crystal, space group, case, theory, remark, result, experiment
Al₃MgB₈, "Pmmm, no. 47", "neutral vacant B site (VB) (site 3 of 3), 48-atom supercell", DFT-PBEsol, -, density of states N(E) averaged over approximately E_F ± 0.4 eV 0.162 states/eV per atom, -
WSSe, "R3m, no. 160", "sheet, layer number N = 1", PBE+D3(BJ), doubtful, effective mass of electrons 0.65 m_0, -
(11-20) rhombohedral LAO surface, -, 8.0 Å thick layer, r2SCAN+D4, -, calculated minimum direct energy gap 4.403 eV, "bulk LaAlO3 (R-3c): band gap = 5.6 eV (single crystal, optical measurement)"
CoSe (cobalt(II) selenide), "P6₃/mmc, no. 194", "(11-20) surface, 5.3 Å thick layer", DFT-PBEsol, -, density of states N(E) averaged over approximately E_F ± 0.4 eV 0.895 states/eV per atom, -
Ga₂InP₃, "Cmc2₁, no. 36", -, PET-OMAD-S (machine-learned potential), -, ΔH_f -0.33 eV atom⁻¹, -
Ga₅InP₅As, "P3m1, no. 156", "substitutional Ti on the Ga site (TiGa) (site 4 of 5), Ti doping level: 20%", DFT-PBE, -, a 3.966 angstrom; lattice parameter c 19.79 angstrom; mean dopant–neighbour distance over the 4 closest atoms 2.470 angstrom; per-atom volume change ΔV/V_0 1.034 %, -
corundum-type indium(III) oxide, "R-3c, no. 167", -, DFT-PBEsol, -, calculated electronic band gap 1.10 eV, "band gap = 3.0 eV (corundum type, approximate)"
1T-SnSSe, -, "neutral vacant Se site (VSe), (0001) biaxial strain ε = +0.8%, 27-atom cell, relative to the pure elements", PBE+D3(BJ), -, ΔE_f 1.74 eV, -
NiCaGeH, "P4/nmm, no. 129", -, DFT-PBEsol, -, a 3.941 angstrom; lattice parameter c 7.547 angstrom; crystallographic density D_x 4.884 g/cm³; mean nearest-neighbor separation 2.300 angstrom; minimum atomic pair distance r_min 2.278 angstrom, "a = 4.004, c = 7.765 Å (diffraction)"
SnSi2, I41/amd, "(100) surface, 4.1 Å film, hydrogen-capped", RPBE, -, calculated minimum direct energy gap 1.409 eV, -
VMn, Pm-3m, "(110) surface, 4.1 Å film", DFT-PBE, doubtful, density of states N(E) averaged over approximately E_F ± 0.2 eV 1.387 states/eV per atom, -
LiIO₃ (lithium iodate), "P6₃, no. 173", "substitutional N on the O site (NO), N doping level: 16.7%", HSE06@PBE, doubtful, calculated largest gap near E_F 1.691 eV, undoped LiIO3 (P63): band gap = 4.37 eV (room-temperature experimental gap)
Al₂CaSi₂, -, "(11-20) film, ~8 Å thick, outermost Ca replaced by Y", WC, -, density of states N(E) averaged over approximately E_F ± 0.2 eV 0.462 states/eV per atom, -
Nb3V2N5, Amm2, "(010) surface, 21.4 Å film", DFT-PBE, -, E_vac − E_F 3.89 eV, -
(110) Sn₂Ti₃Sb₂ surface, "C2/m, no. 12", 8.0 Å thick layer, DFT-PBE, -, calculated electronic band gap 0.00 eV, -
3R-niobium disulphide, -, -, PBE+D3(BJ), -, volume 18.5 Å^3/atom, -
(100) WGeSi surface, "I4mm, no. 107", 8.1 Å thick layer, DFT-PBEsol, -, mean nearest-neighbor separation 2.579 angstrom; height difference between the highest and lowest nuclei in the film 6.686 angstrom; minimum atomic pair distance r_min 2.506 angstrom, -
MgCd2ZnSe4, I-4, "neutral Cd vacancy (site 2 of 2), 32-atom cell, from the pure elements", PBEsol+D3, doubtful: it includes the strain energy of another functional's geometry, ΔE_f 3.77 eV, -
(11-20) Cd₄CsP₃ surface, "R-3m, no. 166", 6.5 Å thick layer, r2SCAN+D3(BJ)-ATM, -, calculated minimum direct energy gap 0.441 eV, -
ZnSiN2, R3m, "(11-20) surface, 6.1 Å film", DFT-PBE, -, ionisation energy 5.63 eV, -
(10-10) FeMg₂SrH₈ surface, "P-3m1, no. 164", 7.8 Å thick layer, DFT-PBE, doubtful, E_surf 0.48 J/m2, -
LaTaO₄ (lanthanum tantalate), "Cmc2₁, no. 36", "neutral vacant La site (VLa), 24-atom supercell, referenced to the pure elements", DFT-PBE, doubtful: it includes the strain energy of another functional's geometry, ΔE_f 11.87 eV, -
ordered Ga₀.₅Al₀.₅P, "P3m1, no. 156", "substitutional Si on the P site (SiP) (next to 3 Al and 1 Ga), sublattice concentration 1/18", DFT-PBEsol, -, a 3.854 angstrom; lattice parameter c 6.350 angstrom; mean dopant–neighbour distance over the 4 closest atoms 2.393 angstrom; per-atom volume change ΔV/V_0 0.603 %, -
Lu2Si2O7, C2/m, "(110) surface, 10.6 Å film", DFT-r2SCAN, -, EA 2.23 eV, -